DFT results

Compound  Symmetry  Case  Theory  Result  observed
Cd2Zn3S2Te3  R3m  +0.8% biaxial strain in the (0001) plane  HSE06  cell parameter a 4.299 Å; lattice constant c 52.23 Å; density ρ 5.173 g cm⁻³; mean nearest-neighbour (NN) spacing 2.569 Å; distance from zinc to the closest atom in its first coordination shell 2.340 Å; longest Zn bond length in the first coordination shell 2.649 Å  -
reidite (ZrSiO<sub>4</sub>)  -  under biaxial strain of +1.6% in the (001) plane  HSE06  cell parameter a 4.804 Å; lattice constant c 10.34 Å; density ρ 5.102 g cm⁻³; mean nearest-neighbour (NN) spacing 1.744 Å; distance from silicon to the closest atom in its first coordination shell 1.657 Å; longest Si bond length in the first coordination shell 1.657 Å  unstrained ZrSiO4 (reidite, scheelite type, I41/a): density = 5.16 g/cm³; unstrained ZrSiO4 (scheelite type, I41/a): a = 4.73, c = 10.48 Å
orthorhombic C1 Mo1 Si1 W1  Pmm2  -  r2SCAN  cell parameter a 2.928 Å; unit-cell parameter b 3.059 Å; lattice constant c 5.748 Å; density ρ 10.32 g cm⁻³; mean nearest-neighbour (NN) spacing 2.285 Å  -
tetragonal Ba1 Ge1 Mg4 Si2  P4/mmm  -  PBEsol  cell parameter a 4.591 Å; lattice constant c 8.556 Å; density ρ 3.345 g cm⁻³; mean nearest-neighbour (NN) spacing 2.754 Å  -
tetragonal Mg5 Se1 Te4  I-4m2  under biaxial strain of -1% in the (001) plane  r2SCAN  cell parameter a 4.465 Å; lattice constant c 32.05 Å; density ρ 3.695 g cm⁻³; mean nearest-neighbour (NN) spacing 2.733 Å; distance from tellurium to the closest atom in its first coordination shell 2.778 Å; longest Te bond length in the first coordination shell 2.785 Å  -
tetragonal P1 Ta1  I4<sub>1</sub>md  uniaxial strain ∥ [001]: -3.6%  r2SCAN  cell parameter a 3.353 Å; lattice constant c 11.00 Å; density ρ 11.38 g cm⁻³; mean nearest-neighbour (NN) spacing 2.502 Å; distance from phosphorus to the closest atom in its first coordination shell 2.502 Å; longest P bond length in the first coordination shell 2.534 Å  unstrained P1 Ta1 (body-centred tetragonal, non-centrosymmetric, I41md): a = 3.32, c = 11.34 Å (single crystal, 300 K, x-ray diffraction); unstrained P1 Ta1 (tetragonal, I41md): density = 11.15 g/cm³
monoclinic Ag2 Ga1 In1 Se2 Te2  C2  under biaxial strain of +3% in the (001) plane  HSE06  cell parameter a 9.153 Å; unit-cell parameter b 12.31 Å; lattice constant c 6.230 Å; density ρ 5.513 g cm⁻³; mean nearest-neighbour (NN) spacing 2.605 Å; distance from selenium to the closest atom in its first coordination shell 2.473 Å  -
tetragonal Mg1 Rh4 Zn3 Zr4  I4mm  uniaxial strain ∥ [001]: -0.8%  r2SCAN  cell parameter a 4.628 Å; lattice constant c 18.64 Å; density ρ 8.296 g cm⁻³; mean nearest-neighbour (NN) spacing 2.717 Å; distance from zirconium to the closest atom in its first coordination shell 2.741 Å; longest Zr bond length in the first coordination shell 3.582 Å  -
monoclinic Ir1 N2  P2<sub>1</sub>/c  uniaxial strain ∥ [100]: +0.75%  HSE06  cell parameter a 4.837 Å; unit-cell parameter b 4.867 Å; lattice constant c 4.841 Å; density ρ 13.51 g cm⁻³; mean nearest-neighbour (NN) spacing 1.620 Å; distance from nitrogen to the closest atom in its first coordination shell 1.416 Å  -
Pt3TeSe5  P3m1  -  r2SCAN+D3(BJ)  cell parameter a 3.790 Å; lattice constant c 15.50 Å; density ρ 9.545 g cm⁻³; mean nearest-neighbour (NN) spacing 2.543 Å  -
trigonal N2 Se1 Zr2  P-3m1  -  r2SCAN  cell parameter a 3.649 Å; lattice constant c 6.657 Å; density ρ 6.261 g cm⁻³; mean nearest-neighbour (NN) spacing 2.305 Å  -
trigonal F6 Li1 Rb1 Zn1  P312  uniaxial strain ∥ [0001]: -1.5%  r2SCAN  cell parameter a 5.150 Å; lattice constant c 6.002 Å; density ρ 3.273 g cm⁻³; mean nearest-neighbour (NN) spacing 1.993 Å; distance from zinc to the closest atom in its first coordination shell 1.885 Å; longest Zn bond length in the first coordination shell 1.885 Å  -
CsK3Cl4  Cmmm  -  r2SCAN  cell parameter a 9.218 Å; unit-cell parameter b 12.99 Å; lattice constant c 4.568 Å; density ρ 2.381 g cm⁻³; mean nearest-neighbour (NN) spacing 3.182 Å; avg. distance from K to its 6 NNs 3.205 Å  -
monoclinic Co1 Ni1 Zr2  P2<sub>1</sub>/m  under biaxial strain of +1% in the (001) plane  r2SCAN  cell parameter a 5.278 Å; unit-cell parameter b 4.074 Å; lattice constant c 6.435 Å; density ρ 7.622 g cm⁻³; mean nearest-neighbour (NN) spacing 2.638 Å; distance from cobalt to the closest atom in its first coordination shell 2.630 Å  -
WMoSn  I4/mmm  +0.5% biaxial strain in the (001) plane  r2SCAN  cell parameter a 3.212 Å; lattice constant c 21.86 Å; density ρ 11.73 g cm⁻³; mean nearest-neighbour (NN) spacing 2.741 Å; distance from tungsten to the closest atom in its first coordination shell 2.684 Å; longest W bond length in the first coordination shell 3.219 Å  -
monoclinic Ag4 Ge1 Se6 Si1  Cm  -  r2SCAN  cell parameter a 7.405 Å; unit-cell parameter b 12.20 Å; lattice constant c 7.406 Å; density ρ 5.518 g cm⁻³; mean nearest-neighbour (NN) spacing 2.415 Å; β (conventional cell) 115.2 °  -